## ZnCu2Mg3 [Cmmm]
DFT-PBEsol results
computed band gap: 0.0 eV

## FeSi2 [I4/mcm]
OFR2 results
remark: not the ground state
volume: 12 Å³ per atom
experiment: FeSi2 (P4/mmm): volume = 12.47 Å³/atom (diffraction)

## YLiSeTe [R3m]
hybrid DFT (HSE06) results
computed smallest direct gap: 3.001 eV

## ReZnO3 [R-3]
DFT-PBEsol results
bulk modulus: 210 GPa

## MoTiS2Te2 [P3m1]
vdW-DF-cx results
formation energy: -0.8 eV per atom

## In2ZnLa3 [P4/mmm], (001) in-plane biaxial strain of +2.25%
hybrid DFT (HSE06) results
computed band gap: 0.0 eV

## K4CsH5 [C2/m]
DFT-PBEsol results
computed band gap: 2.7 eV

## GaCd2LiS4 [I-42m], +3% (001) biaxial strain, out-of-plane dimension fixed
PET-OMat-S (machine-learned potential) results
lowest optical phonon at the zone centre (negative if imaginary): 63.47 cm⁻¹